Computed values

r²SCAN run on intermetallic NbMo2 (space group Cmme, orthorhombic) finished: volume = 16.4 Å³/atom
HSE06 run on intermetallic SrAgIn (space group Imm2, orthorhombic) finished: volume = 28.1 Å³/atom
PBEsol run on TiMoPt6 (space group P4/mmm) finished: volume = 15.0 Å³/atom
r2SCAN+D3(BJ)-ATM run on post-perovskite SnCaO3, -1% uniaxial strain parallel to [100] finished: volume = 12.0 Å³/atom; vs experiment: unstrained SnCaO3 (Pm-3m): volume = 10.97 Å³/atom (diffraction)
HSE06 run on intermetallic CaZnAl (space group C2/m, monoclinic) finished: volume = 22.1 Å³/atom
LDA run on SnSi7 (tin silicide) (space group P3m1, trigonal), (0001) plane strained biaxially by +1.2% finished: volume = 21.7 Å³/atom
SevenNet-0 (machine-learned potential) run on K2ZnO2 (potassium zinc oxide) (space group I4/mmm, tetragonal) finished: volume = 21.3 Å³/atom
rev-vdW-DF2 run on PdLaGe2Si (space group I4mm, tetragonal) finished: volume = 20.2 Å³/atom
PBEsol run on MgAs2 (magnesium arsenide) (space group I4122, tetragonal) finished: volume = 23.7 Å³/atom
PBEsol run on La2O2BrI (space group P4mm) (remark: doubtful: it relaxed to a cell whose proportions differ from the given one's by over 8%) finished: volume = 23.5 Å³/atom
PET-MAD-S 1.6 (machine-learned potential) run on In3Ga2AlSb6 (indium gallium aluminum antimonide) (space group P3m1, trigonal) finished: volume = 32.0 Å³/atom
r2SCAN+SOC run on SrLaPt2Ga2 (space group P-3m1) finished: volume = 23.5 Å³/atom
r2SCAN+rVV10 run on ZrHfSe4 (zirconium hafnium selenide) (space group P2/m, monoclinic) finished: volume = 25.4 Å³/atom
BEEF-vdW run on CoGe2Al6 (space group P-62m) finished: volume = 16.1 Å³/atom
MACE-MPA-0 (machine-learned potential) run on SrMg2Ti2O7 (strontium magnesium titanium oxide) (space group Imm2, orthorhombic), -1% uniaxial strain parallel to [100] finished: volume = 11.6 Å³/atom
PBEsol run on intermetallic Hf7ZrAl4 (space group Cm, monoclinic) finished: volume = 19.9 Å³/atom